DFT results

Within r2SCAN, Cu2ScGaSe4 (I-42m) is found to have a calculated density of 5.042 g/cm³, an average nearest-neighbor distance of 2.443 Å, a length of lattice vector a of 5.763 Å, a lattice parameter c of 11.06 Å and an average of the 4 shortest interatomic distances from the Sc site of 2.590 Å.

B2NP (P3m1) (+3% (11-20) biaxial strain, out-of-plane dimension fixed) was studied in LC-ωPBE, where its theoretical Eg (direct) equals 6.543 eV.

O2Sr (Pna2_1) was studied in r2SCAN, where its volume per atom equals 14.7 Å³ per atom. Experimentally, O2Sr (I4/mmm) has a volume of 13.76 Å³/atom (diffraction).

Cd2O4V (C2/m) was studied in r2SCAN, where its formation energy equals -1.72 eV atom⁻¹.

Within r²SCAN+rVV10, Al3GaO12Y4 (P-1) is found to have a formation energy of -3.56 eV atom⁻¹.

NiSi4Ti (R-3m) (uniaxial [11-20] strain of +1.5%) was studied in r2SCAN, where its lowest q = 0 optical phonon frequency ν_opt (minus sign if imaginary) equals 146.8 cm^-1.

AsB3PSb (Imm2) (external pressure of 6 GPa) was studied in OFR2, where its volume per atom equals 13.8 Å³ per atom.

Within HSE06, thortveitite-type In2O7Si2 (uniaxial [001] strain of +2%) is found to have a lowest q = 0 optical phonon frequency ν_opt (minus sign if imaginary) of 110.5 cm^-1.

CoH6Sc (R-3m) was studied in PBEsol, where its volume per atom equals 6.2 Å³ per atom.

Al2As3In3Sb2 (R3m) (uniaxial [1-100] strain of -1%) was studied in r²SCAN0+SOC, where its volume per atom equals 28.1 Å³ per atom.

Within r2SCAN, Ba2O8Re2Sr (R-3m) (remark: not the ground state) is found to have a volume per atom of 16.7 Å³ per atom.

Within HSE06, Ag2Ba3Mg (P4/mmm) is found to have a formation energy of -0.16 eV atom⁻¹.